formula & symmetry & system & theory & remark & result & lab value \\
\hline
orthorhombic CuZn$_{2}$ & Cmcm, No. 63 & - & r2SCAN+rVV10 & - & formation enthalpy -0.09 eV atom⁻¹ & CuZn2 (phase not stated): formation enthalpy = -10.413 kcal/mol \\
tetragonal RhVO$_{4}$ & P$\bar{4}$2$_{1}$m, No. 113 & spin-paired calculation & r2SCAN+U & - & mass density 5.99 g/cm3 & - \\
tetragonal Li$_{2}$LaY$_{2}$Ga & P4/mmm, No. 123 & - & r²SCAN & - & mass density 4.28 g/cm3; formation energy with respect to competing phases 109 meV atom⁻¹; cohesion energy 3.19 eV atom⁻¹; electronic DOS g(E$_{F}$) 0.74 per eV per atom & - \\
monoclinic K$_{2}$AgAuS$_{2}$ & C2/m, No. 12 & - & r2SCANh & - & V/N 26.9 A^3/atom & - \\
trigonal ordered Mg$_{2.5}$Zn$_{0.5}$Sb$_{2}$ & P3m1, No. 156 & temperature: 300, bands: hse06, carriers: electrons, doping: 19 & strained cells' levels (r2SCAN, without spin-orbit coupling) & - & deformation potential Ξ of the conduction band 2.3 eV & - \\
Sc3As2Te & P63/mmc & (0001) surface & r²SCAN & - & E$_{vac}$ − E$_{F}$ 4.57 eV & - \\
trigonal Y$_{2}$H$_{3}$Se & P$\bar{3}$m1, No. 164 & - & a learned potential, on a structure that the potential relaxed and DFT didn't & - & mean atomic volume of the structure optimised with a machine-learned potential and not with DFT 13.30 A^3/atom; energy of formation ΔE$_{f}$ from a machine-learned interatomic potential at the geometry optimized with that potential rather than DFT -1.076 eV atom⁻¹; machine-learned force field energy above the hull of competing phases (MLFF-optimised geometry, not optimised by DFT) 152 meV atom⁻¹ & - \\
orthorhombic AgSi$_{2}$P$_{3}$ & Imm2, No. 44 & temperature: 300 & Boltzmann equation in PET-MAD, on a structure that the potential relaxed and DFT didn't & - & directionally averaged lattice contribution to the thermal conductivity at 300 K (MLFF + BTE) 9.63 W/m-K; largest eigenvalue of the κ$_{l}$ tensor at 300 K (MLIP + BTE) 10.18 W/m-K; phonon thermal conductivity κ$_{ph}$ in the direction where it is lowest, from the Boltzmann equation with an ML potential at 300 K 9.24 W/m-K; lattice thermal conductivity anisotropy ratio κ$_{max}$/κ$_{min}$ at 300 K (BTE, machine-learned potential) 1.10; average lattice thermal conductivity without isotope scattering at 300 K from the Boltzmann transport equation with a machine-learned interatomic potential 9.71 W/m-K; mean relative phonon linewidth at 300 K (BTE, machine-learning potential) 1.39 % & - \\
monoclinic AgGeSbSe$_{3}$ & Cc, No. 9 & - & r2SCAN with the gap of HSE06, with independent particles & - & n$_{max}$ at 1550 nm 3.89 & - \\
triclinic Bi$_{8}$Fe$_{5}$Cr$_{3}$O$_{24}$ & P1, No. 1 & - & r2SCAN+U & - & formation enthalpy -1.65 eV atom⁻¹ & - \\
MgTl$_{2}$SiTe$_{4}$ & C2/c, No. 15 & temperature: 300 & Boltzmann equation in PET-MAD, on a structure that the potential relaxed and DFT didn't & - & mean relative phonon linewidth at 300 K (BTE, machine-learning potential) 13.54 % & - \\
orthorhombic Sn$_{2}$Ge$_{3}$SiO$_{12}$ & Cmm2, No. 35 & - & r²SCAN & - & V/N 9.9 A^3/atom & - \\
orthorhombic CsFeO$_{2}$ & Pbca, No. 61 & temperature: 300 & PET-OMat, anharmonic (SCPH), static frequency at 300 K, on a structure that the potential relaxed and DFT didn't & - & lowest static optical phonon frequency at Γ (SCPH, ML potential, 300 K) 16 cm^-1 & - \\
tetragonal Cu$_{3}$In$_{3}$Se$_{2}$S$_{4}$ & P$\bar{4}$m2, No. 115 & - & HSE & - & computed minimum direct energy gap 0.95 eV & - \\
LaNiGa2 & I41/amd & - & r²SCAN & - & V/N 19.8 A^3/atom & - \\
tetragonal Na$_{7}$As & P4/mmm, No. 123 & - & r²SCAN & the magnetic order is undecided & largest atomic magnetic moment 0.09 μB; magnetisation μ$_{0M}$ 0.04 T; absolute spin polarisation at the Fermi level 2 % & - \\
monoclinic YCu$_{3}$O$_{6}$ & C2/c, No. 15 & - & r2SCAN+U & - & mass density 4.83 g/cm3 & - \\
monoclinic Zn$_{3}$Be$_{2}$S$_{5}$ & P2$_{1}$, No. 4 & - & HSE & - & computed band gap 4.39 eV & - \\
Li2Cu4GeSi & P4/mmm & - & r²SCAN & - & G 55 GPa; E 141 GPa & - \\
orthorhombic BeAsP & Pna2$_{1}$, No. 33 & - & HSE & - & V/N 17.8 A^3/atom & - \\
orthorhombic OsOBr$_{2}$ & Immm, No. 71 & - & r2SCAN+rVV10 & - & formation enthalpy -0.60 eV atom⁻¹ & - \\
LiInS2 & Pna21 & - & r²SCAN & - & V/N 22.9 A^3/atom & volume = 22.43 Å³/atom (diffraction) \\
cubic Fe$_{7}$Ge & Im$\bar{3}$m, No. 229 & - & GGA-PBEsol & - & phonon-limited resistivity along the most conductive direction at 300 K 28.96 μΩ cm; average phonon-limited current spin polarization 62 %; unsigned mean current spin polarisation with phonon scattering alone 62 %; maximum spin polarization of the phonon-limited current over all directions 62 % & - \\
TiNb3Zn & P4mm & - & r²SCAN & - & formation enthalpy -0.07 eV atom⁻¹ & - \\
B2 ScCu & Pm-3m & - & r2SCAN+rVV10 & - & computed band gap 0.00 eV & band gap = 0 eV (CsCl type, a metal, no gap) \\
trigonal Os$_{2}$AgB$_{3}$ & P$\bar{3}$m1, No. 164 & - & r2SCAN+rVV10, with independent particles & - & film extinction coefficient at 193 nm 2.01; refractive index n of the film at 193 nm 2.21; absorber thickness for OD = 3 at λ = 193 nm 52 nm & - \\
tetragonal Sr$_{2}$Si(CN$_{2}$)$_{4}$ & I$\bar{4}$2m, No. 121 & - & r2SCANh & - & ε$_{∞}$ 3.05; min ω$_{opt}$(Γ) 79 cm^-1; highest phonon frequency at Γ with the non-analytical term correction 2307 cm^-1 & - \\
tetragonal Y$_{4}$ZrIr$_{2}$Si & I4/mcm, No. 140 & - & GGA-PBEsol & - & magnetic moment per atom 0.00 μB per atom & - \\
BaSrHgSn & P4/nmm & - & r2SCANh & - & V/N 35.1 A^3/atom & - \\
orthorhombic YSc$_{4}$O(110) slab & Cmcm, No. 63 & - & r2SCAN+rVV10 & - & surface energy per unit area 1.32 J/m^2 & - \\
orthorhombic NbAsO$_{4}$ & Pna2$_{1}$, No. 33 & window: 120 400 & r²SCAN & - & absolute Raman efficiency of the dominant line in the 120–400 cm⁻¹ window 944.6 10⁻⁹ per cm and steradian; differential Raman cross-section per unit volume summed over all non-LO lines between 120 and 400 cm⁻¹ 4065.6 10⁻⁹ per cm and steradian; area of the dominant Raman band in the 120–400 cm⁻¹ window normalised to the whole-spectrum area 12 %; highest Γ-point phonon frequency without LO–TO splitting 934 cm^-1 & - \\
hexagonal WAl$_{3}$ & P6$_{3}$/mmc, No. 194 & - & r²SCAN & - & mass density 7.34 g/cm3; formation energy with respect to competing phases 214 meV atom⁻¹; cohesion energy 4.67 eV atom⁻¹; electronic DOS g(E$_{F}$) 0.69 per eV per atom & - \\